Computed values

r2SCAN meta-GGA gives orthorhombic ordered Mg₀.₅Hg₀.₅S (Pmmn, no. 59) (lattice fixed to that of MgCdS₂) (remark: doubtful: the gap is so narrow that the bands may be crossed or inverted) a calculated energy band gap of 0.1 eV.
HISS predicts that trigonal Hf1 Mo1 N4 Ti2 (P3m1, no. 156) has a calculated energy band gap of 0.0 eV.
HSE12s predicts that tetragonal Ca1 S2 Y1 (P4/mmm, no. 123) has a calculated energy band gap of 0.0 eV.
HSE06 hybrid DFT gives tetragonal Cd2 Ga1 Li1 O4 (I-42m, no. 121) (lattice fixed to that of LiZn₂GaO₄) a calculated energy band gap of 2.6 eV.
HSE06 hybrid DFT predicts that orthorhombic C1 N2 Nb2 W1 (Amm2, no. 38) has a calculated energy band gap of 0.0 eV.
DFT-LDA predicts that MgCd5S2Te4 (P3m1) (at 3 GPa) (remark: doubtful: the gap is so narrow that the bands may be crossed or inverted) has a calculated energy band gap of 0.1 eV.
r²SCAN50 gives monoclinic K2 Na2 O4 Sn1 (C2/m, no. 12) a calculated energy band gap of 5.7 eV.
DD-PBE0 predicts that Zr2Pt2GaSb (I-42d) (+2.4% uniaxial strain along [110]) has a calculated energy band gap of 1.2 eV.
HISS predicts that wolframite-type MgMoO₄ (P2/c, no. 13) has a calculated energy band gap of 4.6 eV. Experimentally, MgMoO4 (C2/m) has an optical gap of 4.97 eV (the energy at which the edge's Urbach tails converge, from 100 to 500 K, by optical absorption, on a single crystal).
TASK predicts that tetragonal As2 Ba1 Mg2 (I4/mmm, no. 139) has a calculated energy band gap of 1.6 eV.
PBE0 predicts that Ba2MnTeO6 (Fm-3m) (remark: not the ground state) has a calculated energy band gap of 3.1 eV.
HSE06 hybrid DFT predicts that Ca4SSe3 (P4/mmm) (on the lattice of Sr4SSe3) has a calculated energy band gap of 3.4 eV.
EV93 predicts that trigonal Al3 As1 Sb2 (P3m1, no. 156) (at 2 gigapascals) has a calculated energy band gap of 0.9 eV.
DFT (PBEsol) predicts that Rb3PTe4 (I-43m) has a calculated energy band gap of 0.6 eV.
HISS predicts that hexagonal In1 Lu1 Zn1 (P-62m, no. 189) (lattice fixed to that of MgLuZn) (remark: doubtful: it relaxed to a cell whose proportions differ from the given one's by over 8%) has a calculated energy band gap of 0.0 eV.
B3PW91 predicts that tetragonal Al1 Cs1 Te2 (I4/mcm, no. 140) has a calculated energy band gap of 3.1 eV.